When BiTlSeTe (space group R3m, #160) (-2% biaxial strain in the (0001) plane) is calculated with GGA-PBEsol, the lattice constant a is 4.281 Å, the lattice constant c is 23.23 Å, the density is 8.377 g/cm³, the mean distance to the nearest neighbour is 3.040 Å, the shortest distance from Se to its first shell of neighbours is 2.976 Å and the longest distance from Se to its first shell of neighbours is 3.126 Å.

We ran GGA-PBE on Nd2Ti3Mn2Fe12 (space group R-3m) and found that its lattice constant a is 8.718 Å and its lattice constant c is 12.65 Å.

We ran GGA-PBE on SrAl6HfO12 (space group C2) (-0.75% biaxial strain in the (001) plane) and found that its lattice constant a is 10.29 Å, its lattice constant b is 9.064 Å, its lattice constant c is 5.908 Å, its density is 4.100 g/cm³, its mean distance to the nearest neighbour is 1.810 Å and its shortest distance from O to its first shell of neighbours is 1.703 Å.

We ran GGA-PBEsol on ZrNb3O8 (space group I-42m, #121) (+1.5% biaxial strain in the (110) plane) (remark: doubtful: the cells may differ in a second way, such as a distortion that only some of them made, so their differences needn't come from the stated change) and found that its lattice constant a is 4.976 Å, its density is 6.511 g/cm³, its mean distance to the nearest neighbour is 2.004 Å, its shortest distance from Nb to its first shell of neighbours is 1.925 Å, its longest distance from Nb to its first shell of neighbours is 2.113 Å and its strain normal to the (110) plane is -2.972 %.

When HfSc2SrO6 (space group Imm2, #44) (at 8 GPa) is calculated with GGA-PBEsol, the lattice constant a is 5.641 Å, the lattice constant b is 7.766 Å, the lattice constant c is 5.428 Å, the density is 6.313 g/cm³, the mean distance to the nearest neighbour is 2.039 Å and the shortest distance from Sc to its first shell of neighbours is 1.974 Å.

When Cs2S3 (space group Cmc21, #36) is calculated with GGA-PBE, the lattice constant a is 7.829 Å, the lattice constant b is 11.20 Å, the lattice constant c is 8.411 Å, the density is 3.261 g/cm³ and the mean distance to the nearest neighbour is 2.642 Å. When it is measured, a = 7.712, b = 10.939, c = 8.111 Å (diffraction, on the paper's own axes) and the density is 3.47 g/cm³.

When SnTiSi2O8 (space group P3, #143) (P3 order with 25% unlike pairs) is calculated with GGA-PBE, the lattice constant a is 5.338 Å, the lattice constant c is 9.492 Å, the density is 2.486 g/cm³ and the mean distance to the nearest neighbour is 1.712 Å.

When TaTiBa2O6 (space group P4/mmm, #123) is calculated with GGA-PBEsol, the lattice constant a is 4.033 Å, the lattice constant c is 8.074 Å, the density is 7.581 g/cm³, the mean distance to the nearest neighbour is 2.165 Å, the shortest distance from O to its first shell of neighbours is 2.002 Å and the longest distance from O to its first shell of neighbours is 2.034 Å.